First-principles data

Ba1 O9 Sr2 Ti3 (P-3m1) was studied in MACE-MPA-0 (machine-learned potential), where its volume equals 13 Å³/atom.
cubic tripotassium antimonide (Fm-3m) (at 1.5 gigapascals) was studied in MACE-MPA-0 (machine-learned potential), where its volume equals 34 Å³/atom. As measured, K3Sb (Fm-3m) at ambient pressure has a volume of 38.29 Å³/atom (diffraction).
Within DFT-PBEsol, Hf1 O6 Si2 (C222) is found to have a volume of 17 Å³/atom.
Within r²SCAN+D3(BJ), orthorhombic silicon(IV) selenide is found to have a volume of 28 Å³/atom. Experimentally, it has a volume of 28.28 Å³/atom (diffraction).
Fe (elemental iron) (I4/mmm) was studied in PET-OMat-S (machine-learned potential) (remark: doubtful), where its volume equals 10 Å³/atom. As measured, Fe (Im-3m) has a volume of 11.78 Å³/atom (diffraction).
Co2 Cu1 Ni1 (R3m) (+1.6% isotropic strain within the (10-10) plane) was studied in DFT-PBEsol, where its volume equals 11 Å³/atom.
Within DFT-PBE, ZrTa2C3 (C2/c) is found to have a volume of 12 Å³/atom.
Ag1 Al2 Cu1 (P2/m) (-2.4% isotropic strain within the (001) plane) was studied in DFT-PBE, where its volume equals 15 Å³/atom.
Ni (I4/mmm) was studied in EAM (force field), where its volume equals 11 Å³/atom. Measurements on Ni (Fm-3m) find a volume of 10.94 Å³/atom (293 K, diffraction).
Within DFT-PBE, Al6 Er4 Fe1 Si6 (Im-3m) is found to have a volume of 17 Å³/atom.
CsRbH2 (R-3m) was studied in r²SCAN+D3(BJ), where its volume equals 29 Å³/atom.
Cs3 Rb1 (Fm-3m) (-1% isotropic strain within the (111) plane) was studied in DFT-PBE, where its volume equals 107 Å³/atom.
Within DFT (LDA), 1T-hafnium(IV) sulfide (under uniaxial strain of +1% in the [11-20] direction) is found to have a volume of 21 Å³/atom.
Within DFT-PBEsol, As3 In4 Sb1 (Amm2) is found to have a volume of 30 Å³/atom.
Within rev-vdW-DF2, B1 N2 Sc1 (P-6m2) is found to have a volume of 14 Å³/atom.
ScNbO4 (I-4m2) was studied in DFT-PBE, where its volume equals 14 Å³/atom.
cinnabar mercury(II) telluride was studied in PET-OMat-S (machine-learned potential), where its volume equals 34 Å³/atom. In the lab, HgTe (F-43m) shows a volume of 33.70 Å³/atom (diffraction).
Within DFT-PBE, Hf1 N4 Ti2 Zr1 (R3m) (+1% isotropic strain within the (0001) plane) is found to have a volume of 11 Å³/atom.
Within DFT-PBEsol, SrCaGaNbO6 (I-4) is found to have a volume of 12 Å³/atom.
frohbergite (iron ditelluride) was studied in rev-vdW-DF2, where its volume equals 21 Å³/atom. In experiments on FeTe2 (Pnnm), the volume is 21.44 Å³/atom (diffraction).
Within PBE+D3(BJ)-ATM, Cu3 Nb1 S1 Se3 (R3m) is found to have a volume of 21 Å³/atom.
Within PET-OMat-S (machine-learned potential), O2 Rb1 Sc1 (R-3m) is found to have a volume of 15 Å³/atom. Experiment gives O2 Rb1 Sc1 (P63/mmc) a volume of 14.63 Å³/atom (diffraction).
In2 N1 P1 (Pmc21) was studied in DFT-PBE, where its volume equals 21 Å³/atom.
Within PET-MAD-S 1.6+D3(BJ) (machine-learned potential), Al2 As3 Bi1 Ga2 (Pm) (under uniaxial strain of +0.5% in the [100] direction) is found to have a volume of 25 Å³/atom.
Cs2LiInI6 (P4/mmm) (at 2 GPa) was studied in DFT-PBEsol, where its volume equals 37 Å³/atom.
K2NiF4-type dipotassium manganese tetrafluoride was studied in MACE-MPA-0 (machine-learned potential), where its volume equals 18 Å³/atom.
Within DFT-PBE, auricupride (AuCu3) is found to have a volume of 14 Å³/atom. Experimentally, it has a volume of 13.08 Å³/atom (diffraction).
Within DFT-PBE, Eu1 Ga4 (I4/mmm) (+1.5% isotropic strain within the (001) plane) is found to have a volume of 21 Å³/atom. Experiment gives unstrained Eu1 Ga4 (I4/mmm) a volume of 20.94 Å³/atom (diffraction).
Nb2 Ta1 W3 (C2/m) was studied in DFT-PBEsol, where its volume equals 16 Å³/atom.
Within DFT-PBEsol, As1 Ga3 N1 Sb1 (P3m1) is found to have a volume of 20 Å³/atom.
Mg1 O8 Sc4 Zn1 (F-43m) was studied in rigid-ion Morse (force field), where its volume equals 12 Å³/atom.
Mo6TiPt (Pm-3) was studied in DFT-PBEsol, where its volume equals 15 Å³/atom.